Task: estimate the r²SCAN result for GaMnLiAs2 (space group No. 115).
Answer: V/N 20 Å³/atom

Q: What does r²SCAN give for Pt2NiTh (space group No. 62)?
A: The V/N is 18 Å³/atom.

Task: estimate the r²SCAN+rVV10 result for Nb3CuSe6 (space group No. 182).
Answer: V/N 20 Å³/atom

Q: What does r²SCAN give for NbScS2 (space group No. 194)?
A: The V/N is 16 Å³/atom.

Q: What does r²SCAN+U+rVV10 give for MnLiO2 (space group No. 59)?
A: The V/N is 9 Å³/atom.
Experiment gives MnLiO2 (Pmmn) a volume of 9.23 Å³/atom (diffraction).

Task: estimate the r²SCAN result for IrCuS3 (space group No. 51).
Answer: V/N 17 Å³/atom

Task: estimate the HSEsol result for Ti2Mg3O7 (space group No. 12).
Answer: V/N 10 Å³/atom

Q: What does r²SCAN give for Ir2ScNa3O9 (space group No. 164)?
A: The V/N is 12 Å³/atom.

Task: estimate the r²SCAN0 result for ThRb2F6 (space group No. 189).
Answer: V/N 17 Å³/atom
Experiment gives ThRb2F6 (P-62m) a volume of 17.29 Å³/atom (diffraction).

Q: What does r²SCAN give for CaAl2Se4 (space group Cccm)?
A: The V/N is 25 Å³/atom.

Task: estimate the r²SCAN+rVV10 result for MgSO3·5H2O (space group P1).
Answer: V/N 9 Å³/atom

Q: What does PBE give for TaK2SbO6 (space group No. 225)?
A: The V/N is 13 Å³/atom.

Task: estimate the r²SCAN result for Os2TaB (space group No. 12) (no spin).
Answer: V/N 13 Å³/atom

Task: estimate the r²SCAN result for Ir4Mn4H (space group No. 123).
Answer: V/N 12 Å³/atom

Task: estimate the r²SCAN result for Pd3Ho2Sb2 (space group No. 115).
Answer: V/N 21 Å³/atom

Q: What does r²SCAN+rVV10 give for BiAgI4 (space group No. 10)?
A: The V/N is 38 Å³/atom.

Q: What does r²SCAN give for MnCs5O4 (space group No. 2)?
A: The V/N is 28 Å³/atom.

Task: estimate the r²SCAN+rVV10 result for InCs2BSe6 (space group No. 1).
Answer: V/N 32 Å³/atom

Task: estimate the r²SCAN result for Ti3MgN (space group No. 221).
Answer: V/N 15 Å³/atom

Q: What does r²SCAN give for PbIrZrLi (space group No. 216)?
A: The V/N is 18 Å³/atom.

Task: estimate the r²SCAN+rVV10 result for Ac5SbSe4 (space group No. 12).
Answer: V/N 33 Å³/atom

Task: estimate the r²SCAN result for USi (space group No. 62).
Answer: V/N 22 Å³/atom

Task: estimate the r²SCAN+rVV10 result for KMgVO4 (space group Cc).
Answer: V/N 16 Å³/atom

Task: estimate the r²SCAN result for chalcopyrite AgInSe2 (space group I-42d).
Answer: V/N 28 Å³/atom
In the lab, it shows a volume of 27.00 Å³/atom (diffraction).

Task: estimate the r²SCAN+D4 result for S2Br3O3Cl (space group No. 2).
Answer: V/N 25 Å³/atom

Task: estimate the PBE result for tetragonal CaCl2.
Answer: V/N 29 Å³/atom
When CaCl2 (Pnnm) is measured, the volume is 28.09 Å³/atom (diffraction).

Task: estimate the PBE0 result for LuPbNaF6 (space group No. 190).
Answer: V/N 13 Å³/atom

Q: What does r²SCAN give for Al3GaTi2Zr3 (space group No. 193)?
A: The V/N is 19 Å³/atom.

Task: estimate the r²SCAN result for NaSbTe2 (space group R-3m).
Answer: V/N 32 Å³/atom

Task: estimate the r²SCAN result for Ir5Y (space group No. 191).
Answer: V/N 17 Å³/atom

Task: estimate the r²SCAN+U result for FeMn2F6 (space group No. 12).
Answer: V/N 12 Å³/atom

Q: What does r²SCAN give for TiMnNiO4 (space group No. 74)?
A: The V/N is 11 Å³/atom.